| Crystal | Symmetry | Case | observed | Method | Remark | Result |
|---|---|---|---|---|---|---|
| Hf2CrB6 | P-31m | - | - | r2SCAN meta-GGA | - | unit-cell edge length a 5.344 Å; c 3.394 Å |
| Rb2Zn3S4 | Ibam | neutral S vacancy, 36-atom cell | - | HSE06 hybrid DFT | - | calculated maximum gap around the Fermi energy 3.211 eV; calculated HOMO-LUMO energy gap ΔE$_{HL}$ 3.211 eV |
| (001) Na$_4$SnSe$_4$ surface | P-42$_1$c, no. 114 | 10.9 Å film | - | DFT-LDA | - | surface energy γ 0.45 J/m^2 |
| (001) Si$_3$C surface | Cmcm, no. 63 | 10.0 Å film | - | MS-PBEl | doubtful: it includes the strain energy of another functional's geometry | surface energy γ 1.52 J/m^2 |
| (001) Ni$_5$Cu$_4$ surface | I4/mmm, no. 139 | 5.2 Å film | - | MACE-MPA-0 (machine-learned potential) | - | surface energy γ 1.94 J/m^2 |
| (010) In$_2$Ga$_2$STe$_5$ surface | Cm, no. 8 | 8.3 Å film | - | HSE06 hybrid DFT | - | calculated energy band gap 2.13 eV |
| Zn$_2$SiO$_4$ | I-42d, no. 122 | substitutional rhodium impurity at the silicon site (RhSi), 1 in 6 | - | PET-OMat-S (machine-learned potential) | - | substitutional energy 8.98 eV |
| ZrCoCu$_4$ | F-43m, no. 216 | - | - | PBEsol+DMFT | - | largest lasting magnetic moment of any d shell in the paramagnetic regime 0.871 μ_B; maximum equal-time d-shell moment 1.604 μ_B |
| Hf$_3$ZrIn$_3$ | P6$_3$/m, no. 176 | neutral native zirconium interstitial (Zr$_{i}$), 28-atom cell, from the pure elements | - | HSE06 hybrid DFT | doubtful: it includes the strain energy of another functional's geometry | formation energy E$_f$ 4.26 eV |
| AgCuK2Te2 | P-6m2 | Ra on the K site, substituted fraction x = 1/8 | - | DFT (PBEsol) | doubtful | substitutional energy -0.13 eV |
| La$_2$Pt$_4$AlGe$_3$ | P-4m2, no. 115 | neutral platinum vacancy defect (VPt) (site 1 of 3), 30-atom cell | - | r2SCAN meta-GGA | - | mean outward relaxation of the nearest neighbours around the defect 0.003 Å; largest displacement magnitude among host-lattice atoms 0.170 Å |
| Ca3W2N6 | - | (101) film, about 8 Å thick (on the ordered crystal's own axes), with P for the outermost N | - | DFT (PBEsol) | - | average distance from each atom to its closest neighbor 2.038 Å; thickness between the outermost atoms 9.027 Å; distance from a substituted site to the nearest host atom in the film 2.349 Å |
| Ca$_2$NiO$_4$ | Fd-3m, no. 227 | - | - | MACE-MPA-0 (machine-learned potential) | - | v$_L$ (polycrystal) 6.493 km s⁻¹; shear sound speed (polycrystalline) 3.096 km s⁻¹; elastic Debye temperature θ$_D$ 432.8 K |
| Mg$_2$GeO$_4$ | P-3m1, no. 164 | - | Mg2GeO4 (Fd-3m): volume = 10.01 Å³/atom (diffraction) | SevenNet-0+D3(BJ) (machine-learned potential) | - | atomic volume 11.1 Å^3/atom |
| MgHfZrAg | - | (110) slab, about 9 Å thick, with Au for the outermost Ag | - | r2SCAN meta-GGA | - | density of states within about 0.2 eV of the Fermi energy 0.811 states/eV per atom |
| Sc$_8$Se$_7$N | Fmmm, no. 69 | close pair | - | DFT (PBEsol) | - | density of states within about 0.4 eV of the Fermi energy 0.561 states/eV per atom |
| (001) LaSbO$_4$ surface | C2/c, no. 15 | 4.1 Å film | - | DFT (PBEsol) | - | calculated energy band gap 2.25 eV |
| (100) SrPt$_2$GaGe surface | P4/nmm, no. 129 | 6.5 Å film | - | TM | doubtful | density of states within about 0.2 eV of the Fermi energy 0.423 states/eV per atom |
| ZnAl4As4Se | R3m | - | - | DFT (PBEsol) | - | atomic volume 22.8 Å^3/atom |
| TiCoP | Pnma | - | - | HSE06 hybrid DFT | - | calculated energy band gap 0.00 eV |
| (001) TaPt$_2$ surface | Pnma, no. 62 | 4.3 Å film | - | r2SCAN meta-GGA | - | calculated energy band gap 0.00 eV |
| BaPtN | P42/mmc | - | - | DFT (PBEsol) | - | density of states within about 0.4 eV of the Fermi energy 0.291 states/eV per atom |
| ScNiC$_2$ | - | (100) slab, about 8 Å thick, with Co for the outermost Ni | - | HSE06 hybrid DFT | - | density of states within about 0.2 eV of the Fermi energy 0.254 states/eV per atom |
| CoS$_2$Cl$_2$ | C2/m, no. 12 | - | - | HISS | - | calculated direct band gap 2.075 eV |
| Ta$_2$NbWS$_8$ | Pmm2, no. 25 | neutral tungsten-on-tantalum antisite defect (WTa) (site 1 of 2), 24-atom cell | - | MS-B86bl | - | density of states within about 0.4 eV of the Fermi energy 0.487 states/eV per atom |
| KRb5Br6 | Cm | - | - | HSE06 hybrid DFT | - | calculated energy band gap 5.25 eV |
| PtAu$_8$Ag$_6$ | R-3, no. 148 | neutral gold vacancy defect (VAu) (next to 6 Ag and 7 Au), 30-atom cell, from the pure elements | - | DFT (PBEsol) | - | formation energy E$_f$ 0.74 eV |
| (001) CaIrGa$_4$ surface | Pmma, no. 51 | 20.7 Å film | - | DFT (PBEsol) | - | E$_{vac}$ − E$_F$ 3.38 eV |
| In$_7$P$_4$As$_2$Sb | Imm2, no. 44 | substitutional tin impurity at the indium site (SnIn) (site 6 of 7), 1 in 14 | - | r²SCAN+SOC | doubtful: it includes the strain energy of another functional's geometry | substitutional energy 1.36 eV |
| Al4GaInSb6 | Pm | neutral Ga-on-Sb antisite (site 4 of 6), 48 atoms per supercell, pure elements as reference | - | SevenNet-l3i5 (machine-learned potential) | - | formation energy E$_f$ 1.05 eV |
| Al$_3$PAsSb | P3m1, no. 156 | substitutional tellurium impurity at the antimony site (TeSb), under +2.4% of biaxial strain in the (0001) plane (on the ordered crystal's own axes), 1 in 4 | - | TPSS | doubtful | substitutional energy 0.11 eV |
| Sr$_4$ZnIn | P4/mmm, no. 123 | - | - | DFT (PBEsol) | - | atomic volume 36.9 Å^3/atom |